Task: estimate the r2SCAN meta-GGA result for β-Mn2V2O7 (#12) (+3% uniaxial strain along [100]) (remark: doubtful).
Answer: E_strained − E_unstrained 2.196 meV/atom

Q: What does PBE+D3(BJ) give for InS (#194)?
A: The elastic stiffness c33 is 37.38 GPa, the elastic stiffness c44 is 9.90 GPa and the ν (Hill average) is 0.270.

Task: estimate the GW (G₀W₀@PBE) result for ordered Cd0.5Zn0.5S0.5Se0.5 (#156) (+2% biaxial strain in the (0001) plane).
Answer: calculated band gap 1.31 eV
Measurements on Cd0.5Zn0.5S0.5Se0.5 (wurtzite, P63mc) find a band gap of 2.45 eV (film, 300 K, optical transmission).

Q: What does HSE06@PBE give for 4H-ZnS (P63mc) (+4.5% shear strain between [11-20] and [1-100])?
A: The calculated minimum direct band gap is 3.335 eV.
When unstrained ZnS (4H, P63mc) is measured, the band gap is 3.85 eV.

Q: What does GGA-PBEsol give for ordered CsCuCl1.5Br1.5 (#8)?
A: The calculated band gap is 0.00 eV.

Task: estimate the PET-OMAD-S (machine-learned potential) result for ordered Mo0.5W0.5N (#156) (+1% biaxial strain in the (10-10) plane, other dimensions held).
Answer: E_strained − E_unstrained 5.177 meV/atom and average in-plane stress (tensile positive) 8.233 GPa

Q: What does GGA-PBEsol give for ordered Hf0.75Zr0.25O2 (#38) (+2% uniaxial strain along [001])?
A: The mean atomic volume is 11.1 Å^3/atom.

Task: estimate the rev-vdW-DF2 result for YAlB2N4 (#156).
Answer: mean atomic volume 9.4 Å^3/atom

Task: estimate the GGA-PBEsol result for hexagonal perovskite RbNiCl3 (-2% biaxial strain in the (0001) plane) (remark: without LO-TO splitting).
Answer: highest optical phonon frequency at Γ 298 cm-1

Q: What does HSE06@PBE give for ZnSiO3 ilmenite?
A: The calculated band gap is 5.92 eV.

Task: estimate the PBEsol+D3 result for a 2D form of CdI2 (-1.5% biaxial strain in its plane).
Answer: lowest q = 0 optical phonon frequency ν_opt (minus sign if imaginary) 58.06 cm-1

Q: What does r2SCAN meta-GGA give for anti-CdI2-type Ag2F?
A: The elastic stiffness c33 is 214.3 GPa, the elastic stiffness c44 is 16.88 GPa, the ν (Hill average) is 0.396, the longitudinal sound speed in the polycrystalline material is 3.770 km/s, the transverse wave speed cT in a polycrystalline solid is 1.567 km/s and the θD from elastic constants is 214.9 K.

Q: What does GW (G₀W₀@PBEsol) give for GaBP2 (#156) (+0.5% biaxial strain in the (0001) plane)?
A: The calculated band gap is 1.03 eV.

Q: What does DFT-LDA give for ZrBr4 (#13) (on the lattice of ZrCl4)?
A: The calculated band gap is 2.19 eV.

Task: estimate the DFT-LDA result for quartz (SiO2) (#154) (+1% biaxial strain in the (0001) plane, other dimensions held) (remark: doubtful).
Answer: harmonic mean of the directional hole effective masses 3.118 m_0

Q: What does GGA-PBEsol give for TaO2H (P4/mmm) (on the lattice of TaO2F)?
A: The calculated band gap is 1.48 eV.